GGA-PBE predicts that ordered Si₀.₅Sn₀.₅ (#51) (uniaxial [010] strain of -3%) has an elastic strain energy of 7.951 meV/atom and a uniaxial stress (+ tensile, − compressive) of -2.991 GPa.
PET-OMat-S (machine-learned potential) gives InSrH₃ (#221) (constrained to the LiSrH₃ lattice) a lowest ω_opt(Γ) (< 0 if imaginary) of -149.6 cm⁻¹.
r²SCAN gives Al₂CO (#187) (under 6 GPa) a theoretical Eg (direct) of 2.640 eV.
GGA-PBEsol predicts that NiTi austenite has a volume per atom of 13.1 Å3/atom. Experimentally, NiTi (P21/m) has a volume of 13.73 Å³/atom (diffraction).
LDA gives a free-standing 2D crystal of GeSe (uniaxially strained by +2.4% along a shortest lattice vector) a theoretical Eg (direct) of 0.880 eV.
HSE06@PBE predicts that MoSSe (#187) (shear strain of +6.75% between the [11-20] and [1-100] directions) has a theoretical Eg (direct) of 1.461 eV.
HSEsol gives a sheet of SnGeSe2 a theoretical energy band gap of 1.23 eV.
PET-OMat-S (machine-learned potential) gives RuIrSi4 (R-3m) (remark: doubtful: it relaxed to a cell whose proportions differ from the given one's by over 8%) an elastic constant C44 of 41.77 GPa.
PET-OMat-S (machine-learned potential) gives cubic SrSnO₃ a lowest ω_opt(Γ) (< 0 if imaginary) of 55.71 cm⁻¹.
LAK gives Sr₂CaTi₃O₉ (#123) (remark: doubtful) a hole effective mass mh* harmonically averaged over directions of 1.168 m0.
GGA-PBEsol predicts that TaTiSi4 (Amm2) has a mean density of states in a window of roughly ±0.2 eV centred on EF of 0.429 states/eV per atom.
GGA-PBE predicts that ordered CdS₀.₁₂₅Se₀.₅Te₀.₃₇₅ (#156) (under biaxial strain of +1% in the (0001) plane) has an elastic strain energy of 1.101 meV/atom and an avg. in-plane stress (+ = tension) of 0.691 GPa.
GGA-PBEsol gives bcc Li a bulk modulus K of 14 GPa. In experiments on it, the bulk modulus is 11.55 GPa (isothermal).
SevenNet-0+D3(BJ) (machine-learned potential) predicts that ScInGa₂O₆ (#8) has a lowest ω_opt(Γ) (< 0 if imaginary) of 71.67 cm⁻¹.
MACE-MPA-0 (machine-learned potential) predicts that ordered CdS₀.₂₅Se₀.₇₅ (#8) (uniaxial [010] strain of +3%) has a volume per atom of 29.5 Å3/atom.
SevenNet-0 (machine-learned potential) predicts that LuFe2 (Fd-3m) has an E_form of -0.25 eV/atom.
GGA-PBE predicts that ordered In₀.₅Ga₀.₅P₀.₅As₀.₅ (#25) (under biaxial strain of -0.75% in the (001) plane) has a volume per atom of 24.8 Å3/atom.
revTPSS predicts that NbSi₄C₅ (#119) has a mean density of states in a window of roughly ±0.2 eV centred on EF of 0.258 states/eV per atom.
PET-OMAD-S (machine-learned potential) gives β-MoSi2 (P6222) (+2.4% uniaxial strain along [1-100]) a lowest ω_opt(Γ) (< 0 if imaginary) of 180.9 cm⁻¹.
revPBE gives MnCoNi₆ (#123) a net magnetization of 1.15 μ_B/atom.
SevenNet-l3i5 (machine-learned potential) predicts that Ti₄Co₅Pt (#123) (under biaxial strain of +3% in the (001) plane) has a volume per atom of 13.6 Å3/atom.
vdW-DF-cx predicts that ordered MnNi₂In₀.₅Ga₀.₅ (#166) has a mean density of states in a window of roughly ±0.2 eV centred on EF of 0.662 states/eV per atom, a spin polarisation of the electronic states near the Fermi level of -27.88 % and a maximum spin magnetic moment on a single atom of 3.426 μ_B.
WC gives Ti₃Mn₃InSb (#38) (remark: doubtful) a net magnetization of 0.54 μ_B/atom.
HSE06@PBE predicts that Ga4TeSe3 (P3m1) (-2.25% uniaxial strain along [1-100]) has a theoretical Eg (direct) of 1.084 eV.